Within r²SCAN, monoclinic Lu₂OS₂ (P2₁/c, #14) is found to have a V/N of 18.3 Å³ per atom. monoclinic Ge₆S₃Se₂Te (Cm, #8) was studied in GGA-PBEsol, where its shortest bond length from S to its first coordination sphere equals 2.447 Å and its longest S–neighbour distance in the first coordination sphere equals 3.104 Å. Within HSE, orthorhombic InAl₃As₄ (Cmmm, #65) is found to have a calculated E_gap of 0.00 eV. Within HSE, BaCaMg4P4 (Cmmm) is found to have an E_form of -0.92 eV atom⁻¹. tetragonal Pb₂CdSnTe₄ (P4mm, #99) (P4mm order with 29% unlike pairs) was studied in GGA-PBEsol, where its V/N equals 31.3 Å³ per atom. tetragonal K₃Mg₂F₇ (I4/mmm, #139) was studied in HSE06+BSE, where its lowest direct exciton binding energy equals 2.004 eV, its E_opt (first bright exciton) equals 7.256 eV and its BSE refractive index at 589 nm equals 1.467. C10H10F6IN2P (C2/m) (-1.5% biaxial strain in the (100) plane) was studied in CAM-B3LYP, where its calculated lowest direct bandgap equals 7.787 eV. Within r2SCAN+rVV10, Hf4Se (Pm-3m) is found to have a V/N of 23.3 Å³ per atom. Within MACE-MPA-0 (machine-learned potential), orthorhombic MoSi₃C₄ (Pmm2, #25) (Pm order) is found to have a V/N of 11.1 Å³ per atom. Ga3Al4P6As (R3m) (+2.4% biaxial strain in the (0001) plane) was studied in r²SCAN, where its ΔE vs. the undeformed cell equals 14.12 meV atom⁻¹ and its average in-plane stress (tensile positive) equals 4.454 GPa. Within GGA-PBEsol, rhombohedral BaAl₂ZrO₆ (R-3, #148) is found to have a C33 of 184.2 GPa, a C44 of 25.74 GPa, a median optical transition energy E_med of 9.601 eV, a Poisson's ratio from the Hill-averaged bulk and shear moduli of 0.294, a longitudinal wave velocity of the polycrystalline aggregate of 6.488 km s⁻¹ and a polycrystalline shear wave velocity of 3.507 km s⁻¹. monoclinic C₆H₈N₂O₂ (P2₁/c, #14) was studied in DFT-LDA (remark: doubtful: it relaxed to a cell whose proportions differ from the given one's by over 8%), where its conduction-band effective mass equals 2.72 mₑ. zinc aluminate spinel (Fd-3m, #227) was studied in GGA-PBEsol (remark: doubtful), where its m_h* (harmonic average over directions) equals 0.882 mₑ. monoclinic Y₆ScInN₈ (P2/m, #10) (-0.8% uniaxial strain along [100]) was studied in r²SCAN, where its calculated E_gap equals 0.91 eV. Within PET-OMat-S (machine-learned potential), tetragonal TiNiSi₂ (P4/mmm, #123) is found to have a bulk modulus B_0 of 144 GPa. Within rev-vdW-DF2, monoclinic Ge₂SnSe₂Te₂ (C2/m, #12) is found to have a V/N of 27.3 Å³ per atom. orthorhombic Co₂PtSiGe (Amm2, #38) (at 2 GPa) was studied in r²SCAN, where its DOS within ~0.4 eV of E_F equals 0.459 states/eV per atom and its largest local magnetic moment (spin contribution) equals 1.419 μB. Within r²SCAN, Ir2PtNi (I-4m2) is found to have a lattice parameter a of 3.786 Å, a cell length c of 7.585 Å, a mass density of 19.49 g/cm³, an average nearest-neighbor distance of 2.677 Å and a min. NN distance for Pt of 2.677 Å. trigonal Hf₃B₂N (P-3m1, #164) (on the lattice of Hf3C2N) was studied in HSE, where its calculated E_gap equals 0.00 eV. tetragonal Ni₃P₂ (P-4m2, #115) (+3% uniaxial strain along [100], other dimensions held) was studied in TM, where its calculated E_gap equals 0.00 eV. Within GGA-PBEsol, tetragonal Zr₈Cu₂GaPd (P422, #89) is found to have a V/N of 19.0 Å³ per atom. tetragonal Ni₃Au (I4/mmm, #139) was studied in GGA-PBEsol, where its DOS within ~0.2 eV of E_F equals 1.683 states/eV per atom, its electron spin polarization in an energy window around E_F equals -76.81 % and its largest local magnetic moment (spin contribution) equals 0.534 μB. Hg3ZnS2Te2 (P3m1) was studied in Stillinger-Weber (force field), where its V/N equals 27.8 Å³ per atom. monoclinic MnPdNi (C2/m, #12) (at 2.5 GPa) was studied in r²SCAN, where its V/N equals 13.2 Å³ per atom. Within PET-OMAD-S (machine-learned potential), SrMg6Al2 (P4/mmm) is found to have a C44 of 29.37 GPa, a Poisson's ratio from the Hill-averaged bulk and shear moduli of 0.285, a longitudinal wave velocity of the polycrystalline aggregate of 5.263 km s⁻¹, a polycrystalline shear wave velocity of 2.887 km s⁻¹ and a Debye temperature Θ_D from the average sound velocity of 332.5 K. ScZrTaO6 (P42nm) (+0.75% shear strain between [001] and [110]) was studied in SCAN, where its calculated E_gap equals 3.75 eV. Within PET-OMat-S (machine-learned potential), monoclinic La₂Sc₄As₂S (Cm, #8) (-1.6% biaxial strain in the (001) plane) is found to have a V/N of 23.7 Å³ per atom. rocksalt strontium monoxide (Fm-3m, #225) was studied in DFT-LDA, where its V/N equals 16.3 Å³ per atom. When it is measured, the volume is 17.01 Å³/atom (diffraction). rhombohedral Rh₃Sn₄ (R-3m, #166) was studied in GGA-PBEsol, where its V/N equals 18.6 Å³ per atom. Within GGA-PBEsol, PbO2 (I41/amd) is found to have a calculated E_gap of 0.00 eV. Experimentally, PbO2 (β, P42/mnm) has an optical gap of 1.7 eV. Within GGA-PBEsol, Ag2HgGeS2Te2 (Aem2) is found to have a V/N of 26.6 Å³ per atom. Ru3CuZn4 (Cmcm) was studied in DFT-LDA, where its calculated E_gap equals 0.00 eV.